Computed values

According to HSE12, trigonal PdAuIn2 (P-3m1) (biaxially strained by +1.5% in the (0001) plane) has a volume per atom of 21.9 Å³ per atom.

At the optB86b-vdW level, SnGeSTe (Pm) shows a volume per atom of 27.9 Å³ per atom.

According to PET-MAD-S 1.6 (machine-learned potential), tetragonal BaSrCuO2Se (I4/mmm) (biaxially strained by +1% in the (001) plane) has a volume per atom of 19.2 Å³ per atom.

According to r²SCAN, tetragonal Fe2Sn3Si (I4mm) has a volume per atom of 18.8 Å³ per atom.

According to HSE, hexagonal TiPt2Ga (P63/mmc) has a volume per atom of 15.9 Å³ per atom.

At the PET-OMAD-S (machine-learned potential) level, tetragonal Mg3BN3 (magnesium boron nitride) (P4/mmm) (P = 15 GPa) shows a volume per atom of 9.6 Å³ per atom. Experiment gives Mg3BN3 (P63/mmc) at ambient pressure a volume of 12.46 Å³/atom (diffraction).

At the HSE level, rhombohedral TaWVC3 (R3) shows a volume per atom of 10.3 Å³ per atom.

At the LDA level, Cd5SSe3Te (R3m) (+2.4% uniaxial strain along [11-20]) shows a volume per atom of 27.4 Å³ per atom.

According to GGA-PBEsol, tetragonal TaAu (P4/mmm) (3:3 superlattice) has a volume per atom of 17.2 Å³ per atom.

According to r²SCAN, InGaAlSb2As (Cc) has a volume per atom of 28.6 Å³ per atom.

According to GGA-PBEsol, orthorhombic In2Ga4PAs5 (Pmm2) (-2.4% [001] uniaxial strain) has a volume per atom of 23.7 Å³ per atom.

According to r²SCAN, tetragonal KNaZrCl6 (I-4) has a volume per atom of 27.4 Å³ per atom.

According to MS-B86bl, tetragonal Cs2MgPbSe4 (I-42m) has a volume per atom of 36.9 Å³ per atom.

According to GGA-PBEsol, monoclinic Y2Se3 (yttrium(III) selenide) (C2/m) (biaxially strained by -1.5% in the (001) plane) has a volume per atom of 27.2 Å³ per atom.

According to GGA-PBEsol, ilmenite-type zinc metagermanate (R-3) (biaxially strained by +1.5% in the (11-20) plane) has a volume per atom of 10.1 Å³ per atom.

According to r²SCAN, cubic KTaF6 (potassium hexafluorotantalate) (Fm-3m) has a volume per atom of 23.6 Å³ per atom.

According to LDA, tetragonal V3Mo (P4/mmm) has a volume per atom of 13.1 Å³ per atom.

According to LDA, Sr2CaI6 (P-62m) has a volume per atom of 33.5 Å³ per atom.

At the r²SCAN level, rhombohedral ScInAl2N4 (R-3m) shows a volume per atom of 10.1 Å³ per atom.

At the GGA-PBEsol level, Ca4Cu4SbAs3 (I4mm) shows a volume per atom of 19.7 Å³ per atom.

At the LDA level, rhombohedral KCoSe2 (R3m) shows a volume per atom of 20.0 Å³ per atom.

At the LDA level, In2GaSb3 (P3m1) shows a volume per atom of 31.3 Å³ per atom.

According to GGA-PBEsol, orthorhombic LaLuO3 (lanthanum lutetium oxide) (Pnma) (biaxially strained by +1% in the (001) plane) has a volume per atom of 14.5 Å³ per atom.

At the SevenNet-0 (machine-learned potential) level, rhombohedral CsRb2AsF6 (R3) shows a volume per atom of 21.7 Å³ per atom.